Au2Al2Se3Te [C2] / HSE06 / calculated band gap E_g 1.92 eV
MgAgAs-type AuScSn / HSE06 / calculated band gap E_g 0.33 eV
cubic Cu4MgSc [F-43m] / HSE06 / calculated band gap E_g 0.00 eV
wurtzite cadmium selenide [P6_3mc], biaxially strained by +1% in the (10-10) plane / PBEsol / calculated band gap E_g 0.46 eV [measured: unstrained CdSe (hexagonal, P63mc): band gap = 1.75 eV]
tetragonal Ag2BiGaTe4 [I-4] / r2SCAN / calculated band gap E_g 0.85 eV
monoclinic CuNi2Zn [C2/m] / PBEsol / calculated band gap E_g 0.00 eV
Ga2TeSe [P-6m2] / HSE06+D3 / calculated band gap E_g 1.00 eV [measured: GaTe0.5Se0.5 (alloy, monoclinic, C2/m): band gap = 1.8 eV (nanostructure, photoluminescence)]
hexagonal Hf2N4NbZr [P-6m2] / TM / calculated band gap E_g 0.00 eV
rhombohedral Ba4MgTe5 [R-3m] / HSE06 / calculated band gap E_g 2.12 eV
Sc4InYN6 [C2/m] / r2SCAN+D3(BJ)+SOC / calculated band gap E_g 1.17 eV
rhombohedral CaSeTe3Zn3 [R3m], biaxially strained by +0.8% in the (0001) plane / r2SCAN+D3(BJ)-ATM / calculated band gap E_g 1.78 eV
trigonal CSe2TaV [P3m1], biaxially strained by -0.75% in the (11-20) plane / HSE06+D3(BJ) / calculated band gap E_g 0.00 eV
monoclinic BGaN2 [Cm] / GLLB-SC / calculated band gap E_g 5.12 eV
trigonal BaNb2O8Ti [P-3m1], uniaxial strain ∥ [11-20]: +3%, transverse dimensions constant / DD-r2SCANH / calculated band gap E_g 5.65 eV
TiRu3 [Pm-3m] / HISS+SOC / calculated band gap E_g 0.00 eV
rhombohedral Al4As3GaN2 [R3m] / SCAN / calculated band gap E_g 0.00 eV
TaV5 [Cmmm], on the lattice of TaW5 / r2SCAN / calculated band gap E_g 0.00 eV
monoclinic Ag4Hf4ScY3 [Cm] / HSEsol / calculated band gap E_g 0.00 eV
Sr2TiRuO6 [I4/m], at 10 GPa / PBEsol / calculated band gap E_g 0.00 eV
hexagonal titanium mononitride (TiN) [P-6m2] / MS-B86bl / calculated band gap E_g 0.00 eV [measured: TiN (rock-salt (B1), Fm-3m): band gap = 0 eV (a metal, no gap)]
tetragonal NbRu2Ti [P4/mmm], [100]–[001] shear strain: +3.6% / OFR2 / calculated band gap E_g 0.00 eV
trigonal CsLaO8Se2 [P-3m1] / HSE06 / calculated band gap E_g 6.20 eV
MnFeZn4 [P4/mmm], +0.8% uniaxial strain along [100] / BLYP / calculated band gap E_g 0.00 eV
Si4C3Ge [P-43m], +1% biaxial strain in the (001) plane / HSE06 / calculated band gap E_g 0.00 eV